Calculated properties

Q: What does PBEsol give for tetragonal Ge2 Si1 Sn1 in P-4m2 (remark: without LO-TO splitting)?
A: The ω_max(Γ) is 365 cm-1.

Q: What does vdW-DF-C09 give for hexagonal La1 O3 Sc1 in P-6m2 (remark: without LO-TO splitting)?
A: The ω_max(Γ) is 647 cm-1.

Q: What does PBEsol give for trigonal Al3 As1 P2 in P3m1 (remark: without LO-TO splitting)?
A: The ω_max(Γ) is 434 cm-1.

Q: What does PBEsol give for tetragonal Pb2 S2 Se1 Sn1 in I4/mmm (under biaxial strain of +1.5% in the (001) plane) (remark: without LO-TO splitting)?
A: The ω_max(Γ) is 177 cm-1.

Task: estimate the PBEsol result for B2 MgLa in Pm-3m (uniaxially strained by +1% along [001]) (remark: without LO-TO splitting).
Answer: ω_max(Γ) 204 cm-1

Task: estimate the PBEsol result for orthorhombic Cu1 K2 P1 in Cmcm (remark: without LO-TO splitting).
Answer: ω_max(Γ) 354 cm-1

Task: estimate the MACE-MPA-0 (machine-learned potential) result for hexagonal Au1 Pd2 Sn1 in P-6m2 (remark: without LO-TO splitting).
Answer: ω_max(Γ) 179 cm-1

Task: estimate the r2SCAN result for tetragonal Mo2 W1 in I4/mmm (remark: without LO-TO splitting).
Answer: ω_max(Γ) 267 cm-1

Q: What does r2SCAN give for NaCl-type ScAs (remark: without LO-TO splitting)?
A: The ω_max(Γ) is 234 cm-1.

Task: estimate the MACE-MPA-0 (machine-learned potential) result for trigonal Al1 B2 N2 P1 in P3m1 (remark: without LO-TO splitting).
Answer: ω_max(Γ) 995 cm-1

Q: What does PBEsol give for cubic O1 S1 Sn1 in P213 (remark: without LO-TO splitting)?
A: The ω_max(Γ) is 517 cm-1.

Q: What does PBEsol give for rhombohedral Ca2 I1 P1 in R-3m (remark: without LO-TO splitting)?
A: The ω_max(Γ) is 255 cm-1.

Q: What does LDA give for LiIrGa2 in Fm-3m (remark: without LO-TO splitting)?
A: The ω_max(Γ) is 386 cm-1.

Q: What does PBEsol give for tetragonal C2 Mo1 Si1 in P-4m2 (remark: without LO-TO splitting)?
A: The ω_max(Γ) is 721 cm-1.

Q: What does PET-OMAD-S (machine-learned potential) give for tetragonal Al2 As1 In1 P2 in I-4m2 (remark: without LO-TO splitting)?
A: The ω_max(Γ) is 413 cm-1.

Q: What does PW91 give for rhombohedral Mg1 Se2 Zn1 in R-3m (remark: without LO-TO splitting)?
A: The ω_max(Γ) is 260 cm-1.

Q: What does PBEsol give for orthorhombic Al2 Ti1 in Cmmm (remark: without LO-TO splitting)?
A: The ω_max(Γ) is 358 cm-1.

Task: estimate the LDA result for B2 IrAl in Pm-3m (remark: without LO-TO splitting).
Answer: ω_max(Γ) 296 cm-1

Q: What does LDA give for cubic Cs1 I1 in Fm-3m (remark: without LO-TO splitting)?
A: The ω_max(Γ) is 72 cm-1.
Experiment gives Cs1 I1 (Pm-3m) a highest zone-centre phonon of 63.71 cm⁻¹ (measured phonon dispersion).

Task: estimate the PBEsol result for rutile-type SiO2 (uniaxially strained by -3.6% along [110]) (remark: without LO-TO splitting).
Answer: ω_max(Γ) 981 cm-1
Experiment gives unstrained SiO2 (P42/mnm) a highest zone-centre phonon of 966.2 cm⁻¹ (Raman).

Q: What does PET-OMAD-S (machine-learned potential) give for hexagonal C2 Mo1 Zr1 in P-6m2 (remark: without LO-TO splitting)?
A: The ω_max(Γ) is 714 cm-1.

Task: estimate the PBEsol result for TaSiC2 in P-4m2 (remark: without LO-TO splitting).
Answer: ω_max(Γ) 802 cm-1

Q: What does PBEsol give for YTaS4 in P2/c (remark: without LO-TO splitting)?
A: The ω_max(Γ) is 427 cm-1.

Task: estimate the PET-OMAD-S (machine-learned potential) result for hcp Cd (remark: without LO-TO splitting).
Answer: ω_max(Γ) 102 cm-1

Q: What does PBEsol give for orthorhombic Cu1 Se2 in Pnnm (remark: without LO-TO splitting)?
A: The ω_max(Γ) is 262 cm-1.

Q: What does PET-OMAD-S (machine-learned potential) give for tetragonal Ga3 P2 Sb1 in I-4m2 (remark: without LO-TO splitting)?
A: The ω_max(Γ) is 336 cm-1.
In experiments on Ga3 P2 Sb1 (alloy, F-43m), the highest zone-centre phonon is 335 cm⁻¹ (film, Raman scattering).

Q: What does PBEsol give for wurtzite ZnO in P63mc (pressure: 4 GPa) (remark: without LO-TO splitting)?
A: The ω_max(Γ) is 551 cm-1.
When ZnO (P63mc) is measured, the highest zone-centre phonon is 552 cm⁻¹ (the silent B1 mode, at 10 K, by inelastic neutron scattering, on a single crystal).

Q: What does PBEsol give for cubic Al3 Zr1 in Pm-3m (same cell size and shape as ZrIr3) (remark: without LO-TO splitting)?
A: The ω_max(Γ) is 389 cm-1.

Task: estimate the PET-OMat-S (machine-learned potential) result for Ti2HfCN2 in P3m1 (remark: without LO-TO splitting).
Answer: ω_max(Γ) 628 cm-1

Q: What does PBEsol give for B2 RhAl in Pm-3m (pressure: 3 GPa) (remark: without LO-TO splitting)?
A: The ω_max(Γ) is 299 cm-1.

Task: estimate the PBEsol result for cubic Pb2 Si1 in Fm-3m (remark: without LO-TO splitting).
Answer: ω_max(Γ) 173 cm-1

Task: estimate the PBEsol result for M'-type YTaO4 (remark: without LO-TO splitting).
Answer: ω_max(Γ) 803 cm-1
When it is measured, the highest zone-centre phonon is 818 cm⁻¹ (M' (modified monoclinic), powder, Raman-active modes only, Raman spectroscopy).